Within DFT-PBE, In3N2As (space group P63mc) is found to have a unit cell dimension a of 3.779 angstrom and a lattice parameter c of 19.34 angstrom.
Within DFT-PBEsol, the (100) surface of NaAlSi (space group P4/nmm) (8.2 Å film) is found to have an average nearest-neighbour interatomic distance of 2.688 angstrom, a distance between the top and bottom atomic planes of the slab of 6.182 angstrom and a shortest interatomic distance of 2.433 angstrom.
Within DFT-PBEsol, GdPt3 (space group Pm-3m, no. 221) is found to have a mean atomic volume of 17.0 Å3/atom. In the lab, it shows a volume of 17.12 Å³/atom (diffraction).
V_Ge (q = 0) in quartz-type germanium oxide (27-atom cell) was studied in DFT-PBE, where its average outward relaxation of the first-neighbor shell around the defect equals -0.232 angstrom and its greatest distance moved by any host atom equals 0.609 angstrom.
A neutral O vacancy (next to 2 Al and 1 Si) in Ga2Al2SiO8 (space group C2/m) (26-atom cell, from the pure elements) was studied in DFT-PBE (remark: doubtful: it includes the strain energy of another functional's geometry), where its ΔEf equals 6.33 eV.
Within PET-MAD-S 1.6 (machine-learned potential), a Cd3Hg2S3Se2(11-20) slab (space group R3m, no. 160) (4.3 Å film) is found to have a surface energy γ of 0.28 J/m^2.
Within DFT-PBEsol, V_S (q = 0) (next to 3 Zr) in ZrSnS4 (space group P-3m1, no. 164) (24-atom cell, from the pure elements) (remark: doubtful: it includes the strain energy of another functional's geometry) is found to have a ΔEf of 3.56 eV.
The (110) surface of Ni2AuBi (space group Fm-3m) (8.9 Å film) was studied in DFT-PBEsol, where its WF equals 4.53 eV.
Si_Ge (q = 0) (site 4 of 5) in SnGe5Si2 (space group R3m, no. 160) (32-atom cell) was studied in DFT-PBE, where its DOS within ~0.4 eV of EF equals 0.079 states/eV per atom.
V_Ge (q = 0) (4-fold site) in GeSi2N4 (space group R3m, no. 160) (28-atom cell, from the pure elements) was studied in DFT-PBE, where its ΔEf equals 7.65 eV.
Within DFT-PBE, V_In (q = 0) in YCdInO4 (space group R3m, no. 160) (28-atom cell) is found to have a net spin magnetisation per cell of 3.001 μB and a largest atomic spin magnetic moment of 0.404 μB.
Within PBEsol+D3(BJ), a 2D sheet of ZnGeCl6 (space group C2, no. 5) (2 layers) is found to have an ionisation energy of 7.63 eV.